LiMo3Te3 in P63/m, no. 176; DFT-r2SCAN; V/N 26.4 Å³ per atom
KLaHf2S6 in C2/m, no. 12; DFT-r2SCAN; V/N 30.1 Å³ per atom
Sc2Co3Si5 in C2/c, no. 15; DFT-r2SCAN; V/N 13.6 Å³ per atom
Ba2In2O5 in Ima2; DFT-r2SCAN; V/N 17.0 Å³ per atom [measured: volume = 16.97 Å³/atom (diffraction)]
Li2Mn2OSe2 in I4/mmm, no. 139; DFT-r2SCAN; V/N 16.6 Å³ per atom
Rb2PdI5 in C2/m, no. 12; DFT-r2SCAN; V/N 43.7 Å³ per atom
PbOs2O6 in Cmmm, no. 65; DFT-r2SCAN; V/N 13.5 Å³ per atom
BaNiCrF7 in Imma; DFT-PBE; V/N 15.3 Å³ per atom
K2MnSiO5 in P21, no. 4; r²SCAN+U; V/N 13.6 Å³ per atom
LaRe2Si2 in I4/mmm, no. 139; DFT-r2SCAN; V/N 18.3 Å³ per atom [measured: LaRe2Si2 (Imma): volume = 18.08 Å³/atom (diffraction)]
Mn2FeO4 in Fd-3m, no. 227; DFT-r2SCAN; V/N 10.7 Å³ per atom
Al2TaO5F in C2/m, no. 12; r²SCAN+D4; V/N 11.8 Å³ per atom
rock-salt InN in Fm-3m, no. 225; DFT-r2SCAN; V/N 12.6 Å³ per atom [measured: InN (P63mc): volume = 15.39 Å³/atom (diffraction)]
Mn2Au4ZnAl in P4/mmm; DFT-PBE; V/N 16.3 Å³ per atom
Th2RuSi3 in Fmmm, no. 69; DFT-PBE; V/N 20.6 Å³ per atom
Cu3Mo2Cl9 in Cm, no. 8; DFT-r2SCAN; V/N 22.8 Å³ per atom
FeGe2As in I212121, no. 24; DFT-r2SCAN; V/N 21.7 Å³ per atom
ScTi4C4N in I4/mmm, no. 139; DFT-r2SCAN; V/N 10.4 Å³ per atom
MgAl2Sb2Te in Imm2; HSEsol; V/N 30.2 Å³ per atom
Ba(OH)2·3H2O in Pm, no. 6; DFT-r2SCAN; V/N 9.8 Å³ per atom [measured: BaH8O5 (Pnma): volume = 9.28 Å³/atom (diffraction)]
MgPH2Br in Pmm2, no. 25; DFT-r2SCAN; V/N 21.8 Å³ per atom
MoOF3 in P42/mnm; r²SCAN+rVV10; V/N 12.8 Å³ per atom
BaAgO2(NO3) in C2221; r²SCAN+rVV10; V/N 15.1 Å³ per atom
Y3Mn3Ga2Ge in P-62m, no. 189; DFT-r2SCAN; V/N 20.5 Å³ per atom